| crystal | space group | system | method | remark | result | observed |
|---|---|---|---|---|---|---|
| Ti6GaAlC2 | P4/mmm, No. 123 | - | MACE-MPA-0 (machine-learned potential) | - | stiffness matrix element C44 84.14 GPa | - |
| Cd2AlNbS6 | R3, No. 146 | biaxially strained by -0.75% in the (11-20) plane | PBE | - | average volume per atom 21.4 Å3/atom | - |
| InTe | C2/m, No. 12 | biaxially strained by +1.5% in the (001) plane | PBE+D3 | doubtful: it relaxed to a cell whose proportions differ from the given one's by over 8% | average volume per atom 33.1 Å3/atom | unstrained InTe (Fm-3m): volume 29.22 Å³/atom (diffraction) |
| paraelectric SbSI | - | -1.2% uniaxial strain parallel to [010] | LDA | - | hole conductivity effective mass (directional harmonic mean) 0.456 m0; strain-induced change in total energy 0.710 meV per atom; uniaxial normal stress (compression negative) -0.678 GPa | - |
| In3As2P | P3m1, No. 156 | - | PBEsol | - | a-axis length 4.256 Å; cell parameter along the c axis 10.43 Å; theoretical density 5.328 g cm⁻³; mean nearest-neighbour distance 2.591 Å | - |
| Li2MnP2O7 | C2/c | - | PBE+U | - | formation energy from the elements -2.66 eV/atom | - |
| Hf2NbTiSi4 | Pm, No. 6 | - | SevenNet-0 (machine-learned potential) | - | formation energy from the elements -0.78 eV/atom | - |
| MnFe | P4/mmm, No. 123 | biaxially strained by -4.5% in the (100) plane | PBE | doubtful | average volume per atom 9.9 Å3/atom | - |
| CsLiTa2O6 | Pmm2, No. 25 | - | PBE | - | hole conductivity effective mass (directional harmonic mean) 1.458 m0 | - |
| Cu2ScGaO4 | P-3m1, No. 164 | - | GW (G0W0 from PBE) | - | calculated band gap Eg 1.96 eV | - |
| Cd3SeTe2 | I-4m2, No. 119 | biaxially strained by +1.6% in the (001) plane | PBEsol | - | calculated band gap Eg 0.44 eV | - |
| ScInGaN3 | Cm, No. 8 | biaxially strained by +1.6% in the (100) plane | PBEsol | - | a-axis length 12.09 Å; lattice constant b 3.447 Å; cell parameter along the c axis 8.201 Å; theoretical density 5.444 g cm⁻³; mean nearest-neighbour distance 2.036 Å; shortest Ga–neighbor distance in the first coordination shell 1.949 Å | - |
| h-BN | - | biaxially strained by -2.25% in the (0001) plane | rev-vdW-DF2 | without LO-TO splitting | top zone-centre optical mode 1474 cm^-1 | unstrained BN (hexagonal, AA' stacking, P63/mmc): highest zone-centre phonon 1366 cm⁻¹ (Raman spectroscopy) |
| Nb2HfN3 | Immm, No. 71 | P = 3 GPa | r2SCAN | - | density of states within about 0.2 eV of the Fermi energy 0.274 states/eV per atom | - |
| TmLi2In | Fm-3m, No. 225 | - | MACE-MPA-0 (machine-learned potential) | - | polycrystalline longitudinal sound velocity 3.844 km s⁻¹; speed of sound (shear waves, polycrystal) 2.223 km s⁻¹; ΘD (elastic) 271.9 K | - |
| Fe4Co3Ni | Cmmm, No. 65 | - | EAM (force field) | - | bulk elastic modulus 172 GPa | - |